Within LDA, TiO2 (space group P42/nmc) (at 6 GPa) (remark: doubtful: it includes the strain energy of another functional's geometry) is found to have an enthalpy relative to the fluorite phase of -105.7 meV atom⁻¹. rhombohedral antimony (space group No. 166) (at 1.5 GPa) was studied in GGA-PBEsol, where its volumetric strain equals -3.004 %. Mo₃NbAs₄ (space group No. 6) ((001)-plane biaxial strain: -0.5%) was studied in PW91, where its theoretical electronic band gap equals 0.00 eV. PtHfSe₄ (space group No. 12) ((100)-plane biaxial strain: -1%) was studied in r2SCAN+D3(BJ), where its length of lattice vector a equals 13.54 Å, its b lattice parameter equals 3.683 Å, its cell parameter along the c axis equals 6.139 Å, its density equals 8.161 g/cc, its mean nearest-neighbour distance equals 2.560 Å and its shortest Se–neighbor distance in the first coordination shell equals 2.535 Å. A freestanding sheet of FeMnSSe (+1.2% in-plane uniaxial strain perpendicular to the shortest lattice vector) was studied in LDA (remark: doubtful), where its density of states within about 0.2 eV of the Fermi energy equals 0.706 states/eV per atom, its spin polarisation of the electronic states near the Fermi level equals -32.35 % and its largest single-site spin moment (m_max) equals 2.102 μ_B. Within GGA-PBE, rock-salt cadmium telluride is found to have a V/N of 28.5 Å^3/atom. When CdTe (F-43m) is measured, the volume is 34.01 Å³/atom (diffraction). Ti₃SeS₂ (space group No. 187) (+1% axial strain in the [0001] direction) was studied in GGA-PBE, where its theoretical electronic band gap equals 0.00 eV. NaInO (space group No. 93) was studied in r²SCAN, where its heat of formation equals -0.86 eV atom⁻¹.